Computed values

| crystal | space group | functional | result | experimental value |
|---|---|---|---|---|
| C₉H₆N₁₂S₄Zn₄ | R3m, No. 160 | r2SCAN | refractive indices for light polarised (across c) 1.851; refractive indices for light polarised (along c) 1.651 | - |
| ZnAlON | Pca2₁, No. 29 | r2SCAN | refractive indices for light polarised (along a) 2.106; refractive indices for light polarised (along b) 1.936; refractive indices for light polarised (along c) 2.124 | - |
| Sr₉As₄S₁₅ | R3m, No. 160 | r2SCAN | refractive indices for light polarised (across c) 2.265; refractive indices for light polarised (along c) 2.238 | - |
| Ba₂Sr₃CaMg₂Si₄O₁₆ | Pm, No. 6 | r2SCAN | refractive indices for light polarised (along c) 1.761; refractive indices for light polarised (along b) 1.761; refractive indices for light polarised (along a) 1.802 | - |
| CdZn4O5 | I-4m2 | r2SCAN | refractive indices for light polarised (across c) 2.271; refractive indices for light polarised (along c) 2.284 | - |
| Cd₂Zn₂Te₃Se | C2, No. 5 | r2SCAN | refractive indices for light polarised (at θ = 85° from z and φ = 180° from x) 2.713; refractive indices for light polarised (at θ = 5° from z and φ = 0° from x) 2.741; refractive indices for light polarised (along b) 2.741 | - |
| BaCa₃Si₁₀O₆N₁₂ | P1, No. 1 | r2SCAN | refractive indices for light polarised (at θ = 19° from z and φ = −28° from x) 1.892; refractive indices for light polarised (at θ = 74° from z and φ = 119° from x) 1.910; refractive indices for light polarised (at θ = 80° from z and φ = −148° from x) 1.938 | - |
| SrBi₂O₄ | I4₁, No. 80 | r2SCAN | refractive indices for light polarised (across c) 2.136; refractive indices for light polarised (along c) 2.135 | - |
| benitoite-type BaSi₄O₉ | - | r2SCAN | refractive indices for light polarised (across c) 1.668; refractive indices for light polarised (along c) 1.643 | - |
| huntite-type NdGa₃(BO₃)₄ | - | r2SCAN | refractive indices for light polarised (across c) 1.862; refractive indices for light polarised (along c) 1.779 | - |
| Sr₂BiAlS₅ | Cmc2₁, No. 36 | r2SCAN | refractive indices for light polarised (along a) 2.529; refractive indices for light polarised (along b) 2.405; refractive indices for light polarised (along c) 2.325 | - |
| Ga₂Te₃ | I4₁md, No. 109 | r2SCAN and r2SCAN+rVV10 | refractive indices for light polarised (across c) 2.727; refractive indices for light polarised (along c) 2.612 | - |
| Ba₄SbPO | I4mm, No. 107 | r2SCAN and r2SCAN+rVV10 | refractive indices for light polarised (across c) 2.766; refractive indices for light polarised (along c) 2.716 | - |
| beta-Ga2Se3 | Cc | r2SCAN | refractive indices for light polarised (along b) 2.605; refractive indices for light polarised (at θ = 66° from z and φ = 0° from x) 2.611; refractive indices for light polarised (at θ = 24° from z and φ = 180° from x) 2.686 | Ga2Se3 (F-43m): refractive index = 2.7 (Wemple-DiDomenico fit to the index from reflectance below the gap) |
| InGa2N3 | Cmc21 | r2SCAN | refractive indices for light polarised (along a) 2.467; refractive indices for light polarised (along b) 2.469; refractive indices for light polarised (along c) 2.496 | - |
| Hf(H₂PO₄)(PO₄)·2H₂O | P2₁, No. 4 | r2SCAN | refractive indices for light polarised (along z) 1.547; refractive indices for light polarised (along b) 1.556; refractive indices for light polarised (along a) 1.599 | - |
| Cu₃PSe₂S₂ | Pmn2₁, No. 31 | r2SCAN | refractive indices for light polarised (along a) 3.109; refractive indices for light polarised (along b) 3.219; refractive indices for light polarised (along c) 3.245 | - |
| ordered ZnTe₀.₅Se₀.₅ | R3m, No. 160 | r2SCAN | refractive indices for light polarised (across c) 2.686; refractive indices for light polarised (along c) 2.689 | - |
| Ca2BiNbO6 | Cmc21 | r2SCAN | refractive indices for light polarised (along a) 1.895; refractive indices for light polarised (along b) 1.907; refractive indices for light polarised (along c) 2.041 | - |
| Rb₂SnO₂ | P2₁2₁2₁, No. 19 | r2SCAN | refractive indices for light polarised (along a) 1.887; refractive indices for light polarised (along b) 1.895; refractive indices for light polarised (along c) 1.862 | - |
| PbO | Aem2, No. 39 | r2SCAN | refractive indices for light polarised (along a) 2.445; refractive indices for light polarised (along b) 2.702; refractive indices for light polarised (along c) 2.634 | PbO (litharge, P4/nmm): refractive index = 2.665 (at 671 nm, in the basal plane, lithium line), refractive index = 2.535 (at 671 nm, along c, lithium line) |
| CuAl₃As₂Se₂ | P4̄m2, No. 115 | r2SCAN | refractive indices for light polarised (across c) 2.743; refractive indices for light polarised (along c) 2.776 | - |
| Cd₄Te₂SeS | I4̄2m, No. 121 | r2SCAN and r2SCAN+rVV10 | refractive indices for light polarised (across c) 2.627; refractive indices for light polarised (along c) 2.622 | - |
| InSe₃ | P1, No. 1 | r2SCAN and r2SCAN+rVV10 | refractive indices for light polarised (at θ = 83° from z and φ = −29° from x) 2.655; refractive indices for light polarised (at θ = 77° from z and φ = −121° from x) 2.785; refractive indices for light polarised (at θ = 15° from z and φ = 89° from x) 3.080 | - |